DFT results

According to DFT-r2SCAN, cubic Ca₂AuSi (No. 225) has a DOS near EF (about ±0.2 eV) of 0.459 states/eV per atom, a ⟨vF⟩ of 6.192 10⁵ m/s, a polarization-averaged intraband plasma energy of 4.888 eV and a bulk resistivity × MFP, directional mean of 15.32 10⁻¹⁶ Ω m².
At the DFT-PBEsol level, LaAu2ZnSi (I-4m2) shows a DOS near EF (about ±0.2 eV) of 0.414 states/eV per atom, an arithmetic mean of the Voigt and Reuss shear moduli of 31.90 GPa, a Hill-averaged Young's modulus of 87.44 GPa, an elastic stiffness constant C11 of 178.1 GPa, an elastic stiffness constant C12 of 62.80 GPa and an elastic stiffness constant C13 of 99.15 GPa.
At the HSE06+D3(BJ) level, trigonal Y₄Sb₂S₃ (No. 164) shows a DOS near EF (about ±0.2 eV) of 0.083 states/eV per atom, an arithmetic mean of the Voigt and Reuss shear moduli of 22.26 GPa, a Hill-averaged Young's modulus of 57.79 GPa, an elastic stiffness constant C11 of 101.7 GPa, an elastic stiffness constant C12 of 31.14 GPa and an elastic stiffness constant C13 of 28.67 GPa.
At the DFT-r2SCAN level, hexagonal Zr₂Al (No. 194) (on the lattice of Ti2Al) shows a DOS near EF (about ±0.2 eV) of 0.689 states/eV per atom.
According to DFT-HSE06, tetragonal Ti₂Pt₂NiCuAl₂ (No. 115) (-3% uniaxial strain along [001], other dimensions held) has a DOS near EF (about ±0.2 eV) of 0.373 states/eV per atom, a strain energy of 8.609 meV atom⁻¹ and a tension-positive uniaxial stress of -6.491 GPa.
According to AM05, tetragonal Y₂Sc₂O (No. 123) has a DOS near EF (about ±0.2 eV) of 1.095 states/eV per atom.
At the DFT-r2SCAN level, trigonal ZrTiVS₆ (No. 156) (on the lattice of ZrTiSnS6) shows a DOS near EF (about ±0.2 eV) of 0.332 states/eV per atom, a near-EF spin polarization of 91.30 % and a maximum site-projected spin moment of 1.353 μ_B.
At the optB88-vdW level, Ba2SrZn (P4/mmm) shows a DOS near EF (about ±0.2 eV) of 1.010 states/eV per atom, a ⟨vF⟩ of 3.263 10⁵ m/s, a polarization-averaged intraband plasma energy of 2.954 eV, a bare in-plane plasma frequency ωp,ab of 2.954 eV, a Drude ħω_p (c-axis component) of 2.953 eV and a bulk resistivity × MFP, directional mean of 22.70 10⁻¹⁶ Ω m².
At the r2SCAN+rVV10 level, Au2Ni3Sn2 (R-3m) shows a DOS near EF (about ±0.2 eV) of 0.435 states/eV per atom.
At the TM level, hexagonal Ca₃PtAl₃Sn₂ (No. 189) (remark: doubtful: the average over energy may be far from the value at the Fermi level itself, and can even change the other way) shows a DOS near EF (about ±0.2 eV) of 0.373 states/eV per atom.
According to DFT-r2SCAN, orthorhombic TiNbN₂ (No. 25) has a DOS near EF (about ±0.2 eV) of 0.587 states/eV per atom, a ⟨vF⟩ of 2.868 10⁵ m/s, a polarization-averaged intraband plasma energy of 3.853 eV and a bulk resistivity × MFP, directional mean of 11.29 10⁻¹⁶ Ω m². In experiments on Ti0.5Nb0.5N (alloy, Fm-3m), the plasma energy is 8.67 eV (film, ellipsometry).
At the WC level, YScAgIn (F-43m) shows a DOS near EF (about ±0.2 eV) of 0.944 states/eV per atom and a ⟨vF⟩ of 2.144 10⁵ m/s.
According to DFT-PBEsol, tetragonal Ti₃Cu₄ (No. 139) (-0.5% uniaxial strain along [001]) has a DOS near EF (about ±0.2 eV) of 0.537 states/eV per atom, a near-EF spin polarization of 3.46 %, a maximum site-projected spin moment of 0.245 μ_B, a strain energy of 0.143 meV atom⁻¹ and a tension-positive uniaxial stress of -0.782 GPa. Measurements on unstrained Ti3Cu4 (I4/mmm) find an ordered moment of 0.17 μB (single crystal, for Ti, 5 K, single-crystal neutron diffraction).
According to DFT-r2SCAN, TiVC (P4/nmm) has a DOS near EF (about ±0.2 eV) of 0.706 states/eV per atom, a polarization-averaged intraband plasma energy of 4.233 eV, a bare in-plane plasma frequency ωp,ab of 4.453 eV, a Drude ħω_p (c-axis component) of 3.755 eV, a bulk resistivity × MFP, directional mean of 9.507 10⁻¹⁶ Ω m² and a bulk resistivity × MFP, basal plane of 8.810 10⁻¹⁶ Ω m².
According to OFR2, orthorhombic ordered Hf₀.₇₅Zr₀.₂₅N (No. 25) (on the lattice of Hf3TiN4) has a DOS near EF (about ±0.2 eV) of 0.257 states/eV per atom.
According to DFT-PBEsol, TaNbWRu (P4mm) has a DOS near EF (about ±0.2 eV) of 0.483 states/eV per atom, a ⟨vF⟩ of 3.668 10⁵ m/s, an arithmetic mean of the Voigt and Reuss shear moduli of 102.2 GPa, a Hill-averaged Young's modulus of 271.2 GPa, an elastic stiffness constant C11 of 421.9 GPa and an elastic stiffness constant C12 of 198.8 GPa.
At the DFT (LDA) level, cubic LiPtGa₂ (No. 225) (on the lattice of LiPtAl2) shows a DOS near EF (about ±0.2 eV) of 0.220 states/eV per atom and a ⟨vF⟩ of 10.83 10⁵ m/s.
At the DFT-r2SCAN level, hexagonal NbNiAg (No. 194) shows a DOS near EF (about ±0.2 eV) of 0.866 states/eV per atom.
At the r2SCAN+SOC level, Mg4ZnCu3 (P4/mmm) shows a DOS near EF (about ±0.2 eV) of 0.256 states/eV per atom.
At the rev-vdW-DF2 level, tetragonal ZrTiPd (No. 129) (-0.8% biaxial strain in the (001) plane) shows a DOS near EF (about ±0.2 eV) of 0.897 states/eV per atom, a strain energy of 0.865 meV atom⁻¹ and a mean in-plane stress σ∥ (positive = tensile) of -0.581 GPa.
According to LDA (VWN), rhombohedral VS₂ (No. 166) (-1.6% biaxial strain in the (0001) plane) has a DOS near EF (about ±0.2 eV) of 0.693 states/eV per atom and a ⟨vF⟩ of 3.272 10⁵ m/s.
According to OFR2, tetragonal Pd₅SnSi (No. 123) has a DOS near EF (about ±0.2 eV) of 0.145 states/eV per atom.
At the HSEsol level, tetragonal Ni₅ZnSe (No. 123) shows a DOS near EF (about ±0.2 eV) of 0.153 states/eV per atom.
At the rev-vdW-DF2 level, trigonal LaScNi₂Sn₂ (No. 164) shows a DOS near EF (about ±0.2 eV) of 0.498 states/eV per atom.
At the optB88-vdW level, HfZrB2 (P4/mmm) shows a DOS near EF (about ±0.2 eV) of 0.573 states/eV per atom and a ⟨vF⟩ of 6.429 10⁵ m/s.
According to HISS, cubic VIr₃ (No. 221) has a DOS near EF (about ±0.2 eV) of 0.297 states/eV per atom and a ⟨vF⟩ of 7.494 10⁵ m/s.
According to DFT-r2SCAN, rhombohedral Ag₅Sn (No. 155) (+2.4% biaxial strain in the (10-10) plane) has a DOS near EF (about ±0.2 eV) of 0.258 states/eV per atom, a strain energy of 7.714 meV atom⁻¹ and a mean in-plane stress σ∥ (positive = tensile) of 2.809 GPa.
At the DFT-HSE06 level, hexagonal NbS (No. 187) (+1% biaxial strain in the (10-10) plane) shows a DOS near EF (about ±0.2 eV) of 0.519 states/eV per atom, a ⟨vF⟩ of 6.791 10⁵ m/s, a strain energy of 3.228 meV atom⁻¹ and a mean in-plane stress σ∥ (positive = tensile) of 3.398 GPa.
At the DFT-PBEsol level, D1a MoNi₄ shows a DOS near EF (about ±0.2 eV) of 1.031 states/eV per atom.
According to r2SCAN+rVV10, tetragonal Sc₂Al₂BiSb (No. 107) has a DOS near EF (about ±0.2 eV) of 0.405 states/eV per atom.
According to AM05, tetragonal ScZrN₂ (No. 123) (-1.5% uniaxial strain along [110]) has a DOS near EF (about ±0.2 eV) of 0.220 states/eV per atom and a ⟨vF⟩ of 8.791 10⁵ m/s.
At the DFT-PBEsol level, orthorhombic Ag₂GeSSe₂ (No. 44) shows a DOS near EF (about ±0.2 eV) of 0.229 states/eV per atom, an arithmetic mean of the Voigt and Reuss shear moduli of 13.11 GPa, a Hill-averaged Young's modulus of 36.45 GPa, a Hill-averaged Poisson ratio of 0.390, a polycrystalline longitudinal sound velocity of 3.611 km/s and a shear sound speed (polycrystalline) of 1.532 km/s.